First-principles data

When a neutral missing arsenic atom (v$_{As}$) in half-Heusler AsCoTi in F$\bar{4}$3m (24-atom cell, chemical potentials of the pure elements) is calculated with PW91, the formation energy is 5.22 eV.
When molybdenum (Mo) is calculated with GGA-PBEsol, the density of states within about 0.4 eV of the Fermi level is 0.636 states/eV per atom, the Drude plasma energy (mean over directions) is 8.812 eV and the resistivity times mean free path, ρλ (mean over directions) is 5.891 10⁻¹⁶ Ω m². Measurements on it find a plasma energy of 7.2 eV (295 K, Drude fit). Measurements on Mo (Im-3m) find a product of resistivity and mean free path of 6.2 10⁻¹⁶ Ω m² (film, 295 K, by Fuchs' model, Fuchs-Sondheimer fit of resistivity against thickness).
We ran MACE-MPA-0 (machine-learned potential) on Al$_2$As$_4$GaP$_2$Sb$_3$ in Cm and found that its bulk modulus is 53 GPa.
We ran GGA-PBE on intermetallic Ag$_6$InSn in Pmm2 and found that its density of states within about 0.4 eV of the Fermi level is 0.310 states/eV per atom.
When Hg5STe4 in Imm2 is calculated with Stillinger-Weber (force field), the volume is 31.7 Å³ per atom.
When intermetallic AuMg in R$\bar{3}$m is calculated with GGA-PBEsol, the lattice constant a is 4.607 Å, the lattice constant c is 5.640 Å, the density is 10.63 g/cm³, the mean distance to the nearest neighbour is 2.820 Å and the mean distance from Mg to its 8 nearest neighbours is 2.821 Å.
When C$_7$Ge$_4$Si in Cm is calculated with r²SCAN, the volume is 11.9 Å³ per atom.
When a (11$\bar{2}$0) slab of Y$_3$AlN$_4$ (yttrium aluminum nitride) in R$\bar{3}$m (5.0 Å thick) is calculated with GGA-PBEsol, the mean distance to the nearest neighbour is 2.154 Å, the distance between the film's outermost nuclei is 3.394 Å and the shortest distance between two atoms is 1.887 Å.
When a (1 1 0) slab of intermetallic W$_4$Ag in I4/mmm (4.6 Å thick) is calculated with LDA, the density of states within about 0.2 eV of the Fermi level is 0.966 states/eV per atom.
When a (10$\bar{1}$0) slab of hexagonal iron telluride (7.1 Å thick) is calculated with GGA-PBE, the mean distance to the nearest neighbour is 2.543 Å, the distance between the film's outermost nuclei is 6.011 Å and the shortest distance between two atoms is 2.402 Å.
When ZrSnSe$_4$ (zirconium tin selenide) in Imma is calculated with GGA-PBE, the volume is 27.7 Å³ per atom.
When a sheet of In4Te2SeS in Cm (1 layer) is calculated with r²SCAN+D3(BJ), the formation energy is -0.49 eV per atom.